Calculated properties

Compound; Space group; Case; Functional; Volume [Å³/atom]; expt.
rhombohedral Ca2Co3Au; R-3m; -2% (10-10) biaxial strain; CHGNet 0.3.0 (machine-learned potential); 17; -
B20 RuGe; P213; +1% [111] uniaxial strain; DFT (r2SCAN); 14; -
orthorhombic MgB2C2; Pnnm; -; DFT (r2SCAN); 9; -
trigonal ordered Cd0.5Hg0.5Se; P3m1; m/n superlattice, m = 4, n = 4; PET-OMAD-S (machine-learned potential); 28; -
Mg2Zn2STe3; Pm; -; DFT (PBEsol); 28; -
tetragonal YPd2Ge2; I4/mmm; -; r2SCAN+rVV10; 18; -
L10 VPt; -; -2% [001] uniaxial strain; hybrid DFT (HSE06); 14; unstrained VPt (P4/mmm): volume 14.08 Å³/atom (diffraction)
tetragonal PbSiS4; I-4; -; PET-OMAD-S (machine-learned potential); 26; -